| Compound | Space group | System | Theory | Remark | Result | expt. |
|---|---|---|---|---|---|---|
| rock-salt BaSe | Fm-3m | (001) surface, 9.9 Å film | WC | doubtful: it includes the strain energy of another functional's geometry | E_surf 0.33 J m-2 | - |
| Fe2Mn(001) slab | I4/mmm | 10.6 Å thin film | DFT-PBEsol | doubtful | average DOS within approximately ±0.2 eV of the Fermi level 1.173 states/eV per atom; spin polarization near the Fermi level -9.41 %; largest local magnetic moment (spin contribution) 2.088 μB | - |
| MgCdZnO3 | P21 | neutral Zn-on-Cd antisite defect, supercell of 24 atoms | HSE06@PBE | - | computed width of the largest electronic gap close to E_F 2.540 eV; computed HOMO-LUMO gap 2.540 eV | - |
| W2MoSi3Ge3 | C2 | - | SCAN | doubtful: it includes the strain energy of another functional's geometry | energy of mixing ΔE_mix (reference states: W2MoSi6 and W2MoGe6, both in space group C222) 26.86 meV per atom | - |
| HfTiN2 | C2/m | - | DFT-PBE | doubtful: it includes the strain energy of another functional's geometry | heat of formation -1.82 eV/atom | - |
| ε-GaSe | - | - | PET-OMAD-S+D3(BJ) (machine-learned potential) | - | volume 22.9 A^3/atom | volume 24.14 Å³/atom (diffraction) |
| Cu4SnAs10 | R3m | substitutional Hg impurity at the Cu site (4-fold site), on 1 of 8 sublattice sites | AM05 | doubtful: it includes the strain energy of another functional's geometry | ΔE_sub 0.50 eV | - |
| MgZnTe2 | Cm | substitutional Ag impurity at the Mg site (site 1 of 2), dopant: Ag, 25% | DFT-PBE | - | lattice parameter a 14.91 Å; length of lattice vector b 4.426 Å; c lattice constant 7.771 Å; average distance from the dopant site to its 4 nearest neighbors 2.788 Å; relative change in mean atomic volume -1.002 % | - |
| LaYO3 | P-3m1 | substitutional N impurity at the O site (next to 4 Y), dopant: N, 16.7% | DFT-PBEsol | - | net spin magnetic moment per cell 1 μB; largest local magnetic moment (spin contribution) 0.572 μB | - |
| NiAg(11-20) slab | P-6m2 | 8.1 Å thin film | DFT-r2SCAN | - | mean nearest-neighbour distance 2.481 Å; distance between the top and bottom atomic planes of the slab 7.140 Å; separation of the closest pair of atoms 2.324 Å | - |
| Cd3SSeTe | P3m1 | neutral Cd vacancy (next to 3 Se and 1 Te), 24-atom cell, from the pure elements | SevenNet-0 (machine-learned potential) | - | energy of formation 2.18 eV | - |
| ScInAl4N6 | Cm | Pb substituting for Al (site 2 of 2), 1 in 12 | DFT-PBEsol | - | lattice parameter a 5.685 Å; length of lattice vector b 9.872 Å; c lattice constant 5.201 Å; average distance from the dopant site to its 4 nearest neighbors 2.253 Å; relative change in mean atomic volume 3.850 % | - |
| SiGe5N8 | Pm | neutral Si-on-Ge antisite defect (site 5 of 5), supercell of 28 atoms | HSE06@PBE | - | computed width of the largest electronic gap close to E_F 4.117 eV; computed HOMO-LUMO gap 4.117 eV | - |
| Ge5C | P3m1 | neutral C vacancy, supercell of 24 atoms | DFT-PBEsol | - | average DOS within approximately ±0.4 eV of the Fermi level 0.230 states/eV per atom | - |
| NbVO5 | Cm | (010) surface, 9.3 Å film | DFT-HSE06 | - | computed E_g^dir 3.215 eV | - |
| TaWMoN3 | P3m1 | Hf substituting for W, 1 in 4 | PET-MAD-S 1.6 (machine-learned potential) | - | ΔE_sub -3.79 eV | - |
| GaBP2(11-20) slab | R3m | 7.0 Å thin film | DFT-PBE | - | computed E_g^dir 1.079 eV | - |
| Ru2FeSn(110) slab | Fm-3m | 6.5 Å thin film | DFT-PBEsol | - | net spin moment 0.88 μB per atom | - |
| Mn(111) slab | Fm-3m | 10.1 Å thin film | DFT-PBE | doubtful | E_surf 2.58 J m-2 | - |
| In2SeS | Pmn21 | - | DFT-PBEsol | - | average electron effective mass 0.21 m_0 | - |
| Cd3ZnO4(010) slab | C2/m | 4.9 Å thin film | r²SCAN+D4 | - | computed band-gap energy 0.24 eV | bulk Cd3ZnO4 (alloy, Fm-3m): optical gap 2.8 eV |
| LuAl3O6 | Cm | - | DFT-PBE | - | volume 11.0 A^3/atom | - |
| Cu3TaSe3S | R3m | - | DFT (LDA) | doubtful: it includes the strain energy of another functional's geometry | energy of mixing ΔE_mix (reference states: Cu3TaSe4 and Cu3TaS4, both in space group P-43m) -4.279 meV per atom | - |
| Sr2HfTiO6 | I4/m | - | DFT-r2SCAN | - | heat of formation -3.54 eV/atom | - |
| AgP2BiSe6 | P21 | - | PET-OMat-S (machine-learned potential) | - | heat of formation -0.16 eV/atom | - |
| Fe3Si(110) slab | Fm-3m | 7.9 Å thin film | SevenNet-l3i5 (machine-learned potential) | - | E_surf 1.41 J m-2 | - |
| AlGaB4N6 | Pm | neutral N vacancy (site 3 of 6), 24-atom cell, from the pure elements | SevenNet-l3i5+D3(BJ) (machine-learned potential) | - | energy of formation 1.20 eV | - |
| GaAl3O6 | R3 | Ge substituting for Al (site 2 of 3), 1 in 12 | DFT-r2SCAN | - | net spin magnetic moment per cell 1 μB; largest local magnetic moment (spin contribution) 0.289 μB | - |
| ThRu3B2 | P6/mmm | neutral Th vacancy, 36-atom cell, from the pure elements | DFT-r2SCAN | - | energy of formation 3.11 eV | - |
| chalcopyrite BeSiN2(110) slab | - | 7.2 Å thin film | RPBE | - | electron affinity 3.58 eV | - |
| InS | P63/mmc | freestanding sheet, 2-layer-thick film | DFT-r2SCAN | - | electron affinity 4.51 eV | - |
| Nb2VN3 | P-6m2 | substitutional Ta impurity at the Nb site (site 1 of 2), dopant: Ta, 25% | DFT (LDA) | - | average DOS within approximately ±0.4 eV of the Fermi level 0.203 states/eV per atom | - |